First-principles data

USSe [Pnma], +1.5% uniaxial strain along [100], other dimensions held by rVV10 -> calculated band gap Eg 0.00 eV
Ti3Mo5 [Imm2] by HSE06 hybrid DFT -> calculated band gap Eg 0.00 eV
Hf2Pt6C [Fm-3m, #225], on the lattice of Hf2Rh6C by HSE06 hybrid DFT -> calculated band gap Eg 0.00 eV
post-perovskite MgGeO3, -2% biaxial strain in the (100) plane by GGA-PBEsol -> onset energy of strong light absorption (abs. coeff. 10/μm) 4.572 eV, R(589 nm) 11.91 %, refractive index at 589 nm 2.054, imaginary part of the refractive index at 589 nm 0.000, refractive index at 193 nm 2.319, imaginary part of the refractive index at 193 nm 0.329; vs experiment: unstrained MgGeO3 (phase not stated): refractive index = 1.741 (at 589 nm, least principal value)
Ni9BiSb2O3 [P-3m1, #164], +3.6% shear strain between [0001] and [1-100] by r2SCAN meta-GGA -> ⟨dNN⟩ 2.134 Å, distance from antimony to the closest atom in its first coordination shell 2.734 Å, longest Sb bond length in the first coordination shell 2.846 Å
Rh5Mn [P4/mmm, #123] by GGA-PBEsol -> crystallographic density Dx 12.08 g/cm3, ⟨dNN⟩ 2.598 Å, cell parameter a 2.650 Å, c lattice constant 11.15 Å, mean distance between the manganese site and the 12 closest atoms 2.581 Å
calcium titanate-type MgAl2O4, +3.6% biaxial strain in the (001) plane, other dimensions held by r2SCAN meta-GGA -> E_strained − E_unstrained 33.23 meV per atom, average in-plane stress (tensile positive) 16.38 GPa
NaNbS2 [P-6m2, #187], -2% biaxial strain in the (0001) plane by DFT-LDA -> calculated minimum direct energy gap 1.486 eV
Ca2LaInS4 [P2/m, #10], +2.4% biaxial strain in the (001) plane, other dimensions held by WC (remark: doubtful: the gap is so narrow that the bands may be crossed or inverted) -> calculated band gap Eg 0.13 eV
cinnabar (HgS) by HSE06+D3 -> volume per atom 25.4 Å³/atom; vs experiment: volume = 23.55 Å³/atom (diffraction)
BaLuCuFeO5 [P4mm, #99] by r2SCAN meta-GGA (remark: not the ground state) -> volume per atom 12.7 Å³/atom; vs experiment: volume = 12.58 Å³/atom (diffraction)
MgCN2 [R-3m, #166], -0.5% biaxial strain in the (11-20) plane by SCAN+rVV10 -> harmonic mean of the directional hole effective masses 1.170 m0